| crystal | symmetry | system | experimental value | method | theoretical E_gap [eV] |
|---|---|---|---|---|---|
| monoclinic cesium thallium antimonide Cs2TlSb | P21/m | (010) facet, 7.1-Å-thick slab | - | LDA | 0.33 |
| orthorhombic Cu1 Ge1 N1 O1 | Pmc21 | - | - | HSE06 | 2.33 |
| tetragonal intermetallic BaSr | I41/amd | (001) facet, 9.6-Å-thick slab | - | HSE06 | 0.00 |
| hexagonal intermetallic MnAl5 | P6322 | - | - | r2SCAN | 0.00 |
| monoclinic Hf2 Mg1 Sb8 Sr3 Zr2 | C2/m | - | - | HSE06 | 0.00 |
| tetragonal intermetallic OsIn3 | P42/mnm | - | - | r2SCAN | 0.61 |
| orthorhombic Pb5 S2 Se1 Te2 | Imm2 | (010) facet, 9.3-Å-thick slab | - | HSE06 | 1.31 |
| trigonal intermetallic MgIn6Sn2 | P-3m1 | (11-20) facet, 5.2-Å-thick slab | - | HSE06 | 0.00 |
| InGa2Sb3 | Cmc21 | (110) surface, 4.3 Å film | - | r2SCAN | 1.61 |
| V3PN | Cmcm | - | band gap 0 eV (filled Re3B type, a metal, no gap) | HISS | 0.00 |
| orthorhombic As1 In2 P1 | Pca21 | (100) facet, 3.6-Å-thick slab | - | HSE06 | 2.43 |
| monoclinic intermetallic Ca5Pt2 | C2/c | - | - | HSE06 | 0.00 |
| tetragonal intermetallic IrCo | I41/amd | - | - | HISS | 0.00 |
| titanium molybdenum carbide TiMoC | - | (110) slab, approximately 8 Å thick, with Hf on the outermost Ti sites | - | HSE06 | 0.00 |
| monoclinic tantalum molybdenum carbide Ta2Mo2C3 | C2/m | (001) facet, 5.2-Å-thick slab | - | r2SCAN | 0.00 |
| trigonal yttrium scandium sulfide YSc2S3 | P-3m1 | - | - | HSE06 | 0.00 |
| Pb4SnS5 | I4/m | (110) surface, 13.1 Å film | bulk Pb0.8Sn0.2S (alloy, Pnma): band gap 1.22 eV (295 K, diffuse reflectance) | HSE06 | 1.71 |
| rhombohedral barium lead scandium oxide BaPb2Sc4O9 | R-3m | - | - | HSE06 | 3.38 |
| orthorhombic magnesium cadmium mercury sulfide MgCdHgS3 | Imm2 | (010) facet, 8.2-Å-thick slab | - | HSE06 | 2.43 |
| monoclinic titanium molybdenum tantalum carbide TiMoTaC3 | C2/m | (010) facet, 9.3-Å-thick slab | - | r2SCAN | 0.00 |
| cubic intermetallic ZrRuRhGa | F-43m | (110) facet, 11.0-Å-thick slab | - | SCAN+rVV10 | 0.00 |
| HfZrMoZn | P4mm | (110) surface, 9.5 Å film | - | PBEsol | 0.00 |
| hexagonal intermetallic YAgAl | P-6m2 | (11-20) facet, 11.4-Å-thick slab | - | r²SCAN+D3(BJ)-ATM | 0.00 |
| orthorhombic Ga4 S1 Se3 | Pmc21 | atomically thin sheet, 2-layer | - | HISS+SOC | 2.87 |
| rhombohedral intermetallic Mg5Zn | R32 | (10-10) facet, 7.7-Å-thick slab | - | HSE06 | 0.00 |
| tetragonal Po3 Ra1 | P4/mbm | (100) facet, 16.5-Å-thick slab | - | HSE06 | 1.15 |
| MAX-phase V2GaC | - | (10-10) facet, 7.5-Å-thick slab | - | HISS | 0.00 |
| trigonal indium gallium telluride InGaTe2 | P-3m1 | atomically thin sheet, 3-layer | - | HSE06+D3 | 1.37 |
| monoclinic P4 S3 Se3 | P21 | - | - | PBE0-1/3 | 4.27 |
| La3In2Ga2 | C2/m | (010) surface, 10.4 Å film | - | PBEsol | 0.00 |
| trigonal potassium niobium chloride K2NbCl6 | P-3m1 | - | - | HISS+SOC | 0.00 |
| tetragonal intermetallic Nb8Ni | I4/mmm | (110) facet, 20.3-Å-thick slab | - | HSE06 | 0.00 |